Simulation summary

At the r²SCAN level, PbCd$_{4}$SeTe$_{4}$ [R3m, no. 160] shows a theoretical smallest direct gap of 1.069 eV.
According to r²SCAN, diamond cubic Si [Fd$\bar{3}$m, no. 227] has a theoretical smallest direct gap of 2.756 eV. Measurements on it find a smallest direct gap of 3.48 eV.
At the PBEsol level, YScIn2N4 [R-3m] (-4.5% uniaxial strain along [11-20], other dimensions held) shows a theoretical smallest direct gap of 1.801 eV.
According to PBE, Sr$_{2}$TiSnO$_{6}$ [I4/m, no. 87] (+3% [110] uniaxial strain) has a theoretical smallest direct gap of 2.697 eV.
According to WC, CaMg$_{2}$Sb$_{2}$ [P$\bar{3}$m1, no. 164] (at the lattice parameters of CaMg$_{2}$Bi$_{2}$) has a theoretical smallest direct gap of 1.253 eV.
At the AM05 level, anatase (TiO$_{2}$) shows a theoretical smallest direct gap of 2.490 eV. As measured, it has a smallest direct gap of 3.5 eV (anatase).
According to mBJ, SnS$_{2}$O$_{6}$ [Pa$\bar{3}$, no. 205] has a theoretical smallest direct gap of 3.917 eV.
At the HSEsol level, WMo$_{3}$Te$_{8}$ [Imm2, no. 44] (at 1.5 gigapascals) shows a theoretical smallest direct gap of 1.315 eV.
According to HSE06@PBE, a two-dimensional crystal of GeSe (+0.75% uniaxial strain along the shortest lattice vector) has a theoretical smallest direct gap of 1.248 eV.
At the HSE06@PBE level, cristobalite-type GeO$_{2}$ [P4$_{1}$2$_{1}$2, no. 92] shows a theoretical smallest direct gap of 5.283 eV. Experiment gives GeO2 (rutile, P42/mnm) a band gap of 4.6 eV (single crystal, spectroscopic ellipsometry).
At the PBEsol level, CsSnBrI$_{2}$ perovskite [P4/mmm, no. 123] (-1.5% biaxial strain parallel to (001)) (remark: doubtful: the gap is so narrow that the bands may be crossed or inverted) shows a theoretical smallest direct gap of 0.017 eV. Experimentally, CsSnBrI2 (alloy, Pm-3m) has a band gap of 1.37 eV (film, optical absorption onset).
According to optB88-vdW, Cs2AgInCl6 double perovskite [Fm-3m] has a theoretical smallest direct gap of 0.931 eV.